First-principles data

β-MoSi2 [P6222], Re substituting for Si, 1 in 18 by r2SCAN meta-GGA -> cell length a 4.630 Å, lattice parameter c 6.553 Å, mean dopant–neighbour distance over the 10 closest atoms 2.633 Å, change in cell volume per atom 1.665 %
In3GaSb4 [P-4m2], neutral Sb interstitial (Sb_i), 32-atom cell, chemical potentials of the pure elements by DFT-LDA (remark: doubtful) -> formation enthalpy 2.2 eV
Al4SeS3Te2 [Cm] by MS0 -> computed band gap 3.2 eV
MgAg2GeTe4 [I-42m], (100) surface, 15.8 Å film by HSE06 hybrid DFT -> IP 6.0 eV
Ti5Rh4Pt (101) surface [P4/mmm], 11.4 Å thick by r2SCAN meta-GGA -> DOS within ~0.2 eV of E_F 0.925 states/eV per atom
Ni2Mo3O8 [P63mc] by AM05 (remark: doubtful: it includes the strain energy of another functional's geometry) -> formation energy -1.5 eV atom⁻¹
TiAl2 (10-10) surface [P63/mmc], 13.2 Å thick by BEEF-vdW -> DOS within ~0.2 eV of E_F 0.643 states/eV per atom
Ba3SrCa4Bi4S2 [Amm2] by r2SCAN meta-GGA -> volume per atom 36 Å³/atom
CaLa3Ti4O12 [Pm] by PBEsol+DMFT -> largest paramagnetic-state d-shell local moment at long times 0.321 μ_B, largest instantaneous d-shell magnetic moment 1.307 μ_B
Ti2Ag3 [I4/mmm] by GGA-PBEsol -> volume per atom 17 Å³/atom
BaO6Br2 [C2/c] by HSE06 hybrid DFT -> formation energy -0.7 eV atom⁻¹; vs experiment: formation enthalpy -752.7 kJ/mol (compiled standard thermochemical table)
YHf5In8 [Cm], middle dopant pair by r²SCAN+SOC -> DOS within ~0.4 eV of E_F 0.647 states/eV per atom
InGaSTe [P-6m2], I substituting for Te, 1 in 8 by HSE06+D3(BJ) -> computed largest E_g near the Fermi energy 0.633 eV, computed energy separation between the highest filled and lowest empty states 0.000 eV
AuBi [Fm-3m], (110) surface, 18.6 Å film by HISS+SOC -> DOS within ~0.2 eV of E_F 0.414 states/eV per atom
CaAgF3 (11-20) surface [R3c], 5.9 Å thick by HSE06 hybrid DFT -> E_surf 0.4 J/m²
TiSnPtS6 [R3] by rVV10 -> electron effective mass m* 1.19 m_0
Y4Au4SiGe3 [Cm] by PET-OMAD-S (machine-learned potential) -> volume per atom 20 Å³/atom
Y2MnAsO8 (100) surface [I-4m2], 3.5 Å thick by r2SCAN meta-GGA -> electron affinity (EA) 4.6 eV
Ga3Al3P2As4 [Pm] by GGA-PBEsol -> formation energy -0.4 eV atom⁻¹
In2Ga2STe5 [Cm] by PET-OMat-S (machine-learned potential) -> Voigt–Reuss–Hill shear modulus 12.68 GPa, aggregate Young's modulus Y (VRH) 30.95 GPa, Poisson's ratio (Hill) 0.220, longitudinal sound velocity v_l (polycrystalline) 2.642 km s⁻¹, speed of sound (shear waves, polycrystal) 1.582 km s⁻¹, Debye characteristic temperature from elastic data 160.8 K
SrZnO2 (010) surface [Pnma], 6.6 Å thick by HSE06 hybrid DFT -> electron affinity (EA) 2.7 eV
In6P2As3Sb [P2/m], neutral Sb-on-P antisite (Sb_P), 24-atom cell, chemical potentials of the pure elements by PET-OMAD-S (machine-learned potential) -> formation enthalpy 0.0 eV
RhPSe (110) surface [P213], 8.2 Å thick by GGA-PBEsol -> E_surf 1.9 J/m²
zinc-blende CdSe [F-43m], Pt atom occupying a Cd lattice site (Pt_Cd), sublattice concentration 1/16 by DFT-LDA (remark: doubtful: it includes the strain energy of another functional's geometry) -> ΔE_sub 2.4 eV
AgSn5Sb4 [I4/mmm] by GGA-PBEsol -> frequency of the lowest Γ-point optical mode (negative values denote imaginary frequencies) 12.23 1/cm
Nb6WIr [Amm2] by rev-vdW-DF2 (remark: doubtful: it includes the strain energy of another functional's geometry) -> formation energy -0.2 eV atom⁻¹
NbW2CrN2 [P4mm] by SevenNet-l3i5 (machine-learned potential) -> volume per atom 12 Å³/atom
Sr2SnO4 [Cmce], K atom occupying a Sr lattice site (K_Sr), sublattice concentration 1/8 by r2SCAN meta-GGA -> total magnetization of the cell 1 μ_B, maximum local spin moment 0.564 μ_B
MgHfIr2 [P4/mmm], Cd substituting for Mg, 1 in 8 by BEEF-vdW -> computed energy separation between the highest filled and lowest empty states 0.000 eV
Ni6Zn2C (111) surface [Fm-3m], 12.5 Å thick by r²SCAN+rVV10 -> E_surf 2.5 J/m²
Rh4Zn3Sb (100) surface [I4/mmm], 6.5 Å thick by r²SCAN+D3(BJ) -> workfunction 4.7 eV
InAlSe3, isolated sheet by GGA-PBEsol (remark: doubtful) -> IP 6.2 eV